Computed values

Crystal & Symmetry & System & Method & Remark & Result & experiment \\
\hline
SrO & P6$_{3}$/mmc & initial structure: P63/mmc & r2SCAN+D3(BJ) & - & heat of formation -2.95 eV atom⁻¹ & SrO (Fm-3m): formation enthalpy -592 kJ/mol (298 K, Kubaschewski thermochemical tables) \\
ZnLaPtAu & R3m & on the lattice of MgLaPtAu & BEEF-vdW & - & calculated band-gap energy 0.00 eV & - \\
CdInPSe & R3m & - & PBEsol & without LO-TO splitting & top zone-centre optical mode 301 cm^-1 & - \\
TiSiC$_{2}$ & P3m1 & - & DD-r2SCANH & - & calculated band-gap energy 1.56 eV & - \\
Nb$_{4}$AuC$_{2}$S & P$\bar{6}$m2 & - & r2SCAN & - & V/N 14.4 A^3/atom & - \\
Hf$_{2}$Zr$_{2}$CN & Cmmm & - & OFR2 & - & V/N 16.0 A^3/atom & - \\
cubic InN & - & uniaxially strained by -2.4% along [111] & PBEsol on HSE06 bands + SOC & - & directionally averaged electron mobility at 300 K 10830 cm²/(V s); electron mobility parallel to the applied stress at 300 K 11340 cm²/(V s); mean electron mobility transverse to the applied stress at 300 K 10570 cm²/(V s) & unstrained InN (zincblende, F-43m): electron mobility 220 cm²/(V s) (300 K) \\
YCuSi & P4/nmm & - & PBEsol & - & minimum optical phonon frequency ω$_{min}$ at the Γ point (imaginary modes negative) 124.6 cm^-1; phonon contribution to the basal-plane electrical resistivity at 300 K 27.47 μΩ-cm; phonon contribution to the c-axis resistivity at 300 K 64.54 μΩ-cm; λ$_{ep}$ 0.239; 300 K electron mean free path 6.818 nm & - \\
In3GaAs4 & P-4m2 & - & PET-OMat-S (machine-learned potential) & - & average lattice thermal conductivity at 300 K 13.74 W/mK; lattice thermal conductivity perpendicular to the c axis at 300 K 14.15 W/mK; c-axis phonon thermal conductivity κ$_{ph}$ at T = 300 K 12.91 W/mK; average lattice thermal conductivity of the isotopically pure crystal at 300 K 13.78 W/mK & Ga0.25In0.75As (alloy, F-43m): thermal conductivity 0.08 W/(cm K), or 8 W/(m K) (polycrystal, 300 K) \\
Cd$_{5}$SnS$_{4}$Te$_{2}$ & P3m1 & cell parameters taken from Cd$_{5}$ZnS$_{4}$Te$_{2}$ & HISS & - & calculated band-gap energy 1.28 eV & - \\
VAu$_{4}$ & I4/mmm & +1.5% equibiaxial strain in (001) & PBEsol & - & density of electronic states g(E) within roughly 0.2 eV on either side of the Fermi level 0.636 states/eV per atom; strain-induced change in total energy 3.100 meV per atom; mean biaxial stress (tension positive) 2.131 GPa & - \\
ZrHfPt & P4/nmm & - & MS2 & - & density of electronic states g(E) within roughly 0.2 eV on either side of the Fermi level 0.528 states/eV per atom & - \\
CaMgVI6 & P312 & -1% biaxial strain in the (0001) plane & MACE-MPA-0+D3(BJ) (machine-learned potential) & - & strain-induced change in total energy 1.190 meV per atom; mean biaxial stress (tension positive) -0.543 GPa & - \\
ZrInGa2 & I-4m2 & on the lattice of ZrInAl2 & r2SCAN & - & phonon contribution to the basal-plane electrical resistivity at 300 K 13.47 μΩ-cm; phonon contribution to the c-axis resistivity at 300 K 14.12 μΩ-cm; λ$_{ep}$ 0.276; 300 K electron mean free path 12.58 nm & - \\
ZrWS$_{2}$Te$_{2}$ & P3m1 & cell parameters taken from TiWS$_{2}$Te$_{2}$ & r2SCAN+rVV10 & without LO-TO splitting & top zone-centre optical mode 393 cm^-1 & - \\
LuIr$_{4}$Au & F$\bar{4}$3m & - & r2SCAN & - & density of electronic states g(E) within roughly 0.2 eV on either side of the Fermi level 1.020 states/eV per atom & - \\
Zr$_{2}$TiSe$_{3}$H$_{3}$I$_{3}$ & Cm & - & r2SCAN+rVV10 & doubtful: it includes the strain energy of another functional's geometry & energy relative to the composition-weighted average of ZrSeHI and TiSeHI in their R3m forms 10.29 meV per atom & - \\
V$_{2}$Sn & I4/mmm & +1% equibiaxial strain in (100) & r2SCAN+SOC & - & V/N 15.8 A^3/atom & - \\
Cu2Sb-type MnAlGe & - & -2% equibiaxial strain in (110) & r2SCAN & - & density of electronic states g(E) within roughly 0.2 eV on either side of the Fermi level 0.318 states/eV per atom; spin polarization near the Fermi level 43.68 %; largest atomic spin magnetic moment 2.503 Bohr magnetons; strain-induced change in total energy 11.62 meV per atom; mean biaxial stress (tension positive) -6.497 GPa & unstrained MnAlGe (Cu2Sb type, P4/nmm): ordered moment 1.7 μB (for Mn, M(I) site) \\
Sn$_{2}$Ge$_{2}$SSe$_{3}$ & R3m & - & r2SCAN+rVV10 & - & V/N 24.3 A^3/atom & - \\
K$_{2}$MgBr$_{2}$I$_{2}$ & I4/mmm & - & HSE06 & - & crystallographic density D$_{x}$ 3.380 g/cm^3; average distance from each atom to its closest neighbor 3.001 Å; cell parameter a 5.326 Å; c-axis lattice parameter 17.88 Å; mean Br–neighbor distance (2 nearest neighbors) 2.663 Å & - \\
ZrGeO4 & I41/a & at 5 GPa & rigid-ion Morse (force field) & - & V/N 10.3 A^3/atom & ZrGeO4 (I41/a) at ambient pressure: volume 10.41 Å³/atom (diffraction) \\
Al$_{2}$In$_{2}$SnO$_{8}$ & C2/m & - & PBEsol+D3 & - & V/N 12.7 A^3/atom & - \\
Cu2SnO3 & Imm2 & - & PBEsol & - & V/N 12.8 A^3/atom & - \\
ScY$_{3}$Ga$_{2}$N$_{6}$ & P3m1 & cell parameters taken from ScIn$_{3}$Ga$_{2}$N$_{6}$ & HSE06 & - & minimum optical phonon frequency ω$_{min}$ at the Γ point (imaginary modes negative) 32.44 cm^-1 & - \\
Y$_{4}$ScAl$_{5}$ & P4/mmm & - & r2SCAN+rVV10 & - & heat of formation -0.47 eV atom⁻¹ & - \\
GeBiSe$_{3}$ & P$\bar{3}$1m & - & PET-OMat-S+D3(BJ) (machine-learned potential) & - & heat of formation -0.32 eV atom⁻¹ & - \\
HfTa$_{3}$C$_{2}$As$_{2}$ & P3m1 & - & MACE-MPA-0 (machine-learned potential) & - & elastic stiffness c44 127.8 GPa; polycrystalline Poisson's ratio ν (Hill average) 0.297; v$_{L}$ (polycrystal) 5.324 km s⁻¹; aggregate shear-wave velocity V$_{S}$ 2.858 km s⁻¹; θ$_{D}$^el 390.1 K & - \\
MgScTi & P4/nmm & - & PBEsol & - & minimum optical phonon frequency ω$_{min}$ at the Γ point (imaginary modes negative) 99.17 cm^-1 & - \\
In$_{3}$GaN$_{2}$As$_{2}$ & Amm2 & - & PET-OMAD-S (machine-learned potential) & - & Voigt–Reuss–Hill shear modulus 28.24 GPa; Hill Young's modulus E$_{H}$ 76.20 GPa; polycrystalline Poisson's ratio ν (Hill average) 0.349; empirically estimated Vickers hardness 4.265 GPa; v$_{L}$ (polycrystal) 4.449 km s⁻¹; aggregate shear-wave velocity V$_{S}$ 2.143 km s⁻¹ & - \\
SrLuCuSe3 & Cmcm & - & HSE06 & - & calculated band-gap energy 1.99 eV & - \\
Ir$_{2}$SnGeSe$_{8}$ & P$\bar{1}$ & - & r2SCAN+D3(BJ) & - & calculated band-gap energy 0.00 eV & - \\